Simulation summary

compound & space group & case & method & remark & result & experiment \\
\hline
GeSiV & I4mm, no. 107 & - & GGA-PBEsol & - & E_form -0.35 eV atom⁻¹ & - \\
perovskite caesium cadmium fluoride & - & - & PBE+D3 & doubtful & direction-averaged hole mass mh (harmonic mean) 1.010 m₀ & - \\
PdAgSn2 & P-3m1 & - & LDA & - & theoretical E_gap 0.00 eV & - \\
B2 AuLu & - & +3% biaxial strain in the (001) plane, other dimensions held & r²SCAN & doubtful & strain energy 26.95 meV atom⁻¹ & - \\
w-boron nitride & P6₃mc, no. 186 & +1.5% shear strain between [11-20] and [0001] & AM05 & - & direction-averaged hole mass mh (harmonic mean) 0.688 m₀; strain energy 1.378 meV atom⁻¹; σ_shear 4.976 GPa & - \\
Ti & P6/mmm & at 12 GPa & r²SCAN & - & room-temperature resistivity 43.5 μΩ-cm & Ti (α, hcp, P63/mmc) at ambient pressure: resistivity = 42 μΩ cm (293 K) \\
RhRu & P3̄m1, no. 164 & - & GGA-PBEsol & - & Debye temperature from elastic constants 488.6 K & - \\
CaP₂Zn₂ & P3̄m1, no. 164 & - & PET-MAD-S 1.6 (machine-learned potential) & - & E_form -0.86 eV atom⁻¹ & - \\
HfZrMo2N4 & P4/mmm & - & TPSS & - & density of states N(E) averaged over approximately EF ± 0.2 eV 0.647 states/eV per atom & - \\
GaTi & Pm3̄m, no. 221 & - & GGA-PBEsol & - & theoretical E_gap 0.00 eV & - \\
AlBaSi & P6̄m2, no. 187 & - & r²SCAN & - & E_form -0.47 eV atom⁻¹ & - \\
AlB2 & P6/mmm & - & GGA-PBEsol & - & average volume per atom 8.5 Å3/atom & - \\
nickel disilicide & Fm3̄m, no. 225 & at 8 GPa & r²SCAN & - & average volume per atom 12.4 Å3/atom & NiSi2 (Fm-3m) at ambient pressure: volume = 13.17 Å³/atom (diffraction) \\
rocksalt scandium mononitride & - & -3.6% biaxial strain in the (001) plane & r²SCAN & - & average volume per atom 10.8 Å3/atom & unstrained ScN (Fm-3m): volume = 11.39 Å³/atom (diffraction) \\
AlHSiSr & P3m1, no. 156 & -2.25% biaxial strain in the (0001) plane & r²SCAN & - & strain energy 11.40 meV atom⁻¹; average in-plane normal stress (+ tensile, − compressive) -4.332 GPa & - \\
GaN₂Sc & P3m1, no. 156 & on the lattice of ScInN2 & GGA-PBEsol & - & bulk modulus B0 80 GPa & - \\